compound & symmetry & case & functional & remark & top zone-centre optical mode [1/cm] & lab value \\
\hline
NiPt4Al5 & P4/mmm & - & PBEsol & without LO-TO splitting & 372 & - \\
monoclinic BClBrI & P2$_{1}$/m & at 3 GPa & HSE06+D3 & without LO-TO splitting & 913 & - \\
rhombohedral Ga$_{7}$P$_{5}$As$_{2}$ & R3m & on the lattice of Al7P5As2 & PBEsol & without LO-TO splitting & 374 & - \\
rhombohedral BeCd$_{4}$Te$_{5}$ & R3m & +1% uniaxial strain along [0001] & PBEsol & without LO-TO splitting & 456 & - \\
rhombohedral ScSbNi$_{2}$O$_{6}$ & R3 & -0.5% biaxial strain in the (11-20) plane & HSE06 & not the ground state; without LO-TO splitting & 732 & unstrained ScSbNi2O6 (R3): highest zone-centre phonon 723 cm⁻¹ (polycrystal, unpolarised Raman) \\
rhombohedral AlNb$_{2}$N & R-3m & - & SevenNet-0 (machine-learned potential) & doubtful: it relaxed to a cell whose proportions differ from the given one's by over 8%; without LO-TO splitting & 577 & - \\
GeSSe & P-3m1 & - & optB88-vdW & without LO-TO splitting & 341 & - \\
Zn4SSe2Te & I-42m & -3% uniaxial strain along [001] & PBEsol & without LO-TO splitting & 300 & - \\
monoclinic CsI$_{2}$ & C2/m & - & r²SCAN & without LO-TO splitting & 155 & - \\
antiperovskite SnSr$_{3}$O & - & -1.6% uniaxial strain along [001] & optPBE-vdW & without LO-TO splitting & 274 & - \\
rhombohedral TlCs$_{3}$F$_{4}$ & R3m & -2% biaxial strain in the (0001) plane & PET-MAD-S 1.6 (machine-learned potential) & without LO-TO splitting & 226 & - \\
Heusler Ru$_{2}$VSi & - & - & PBEsol & not the ground state; without LO-TO splitting & 302 & - \\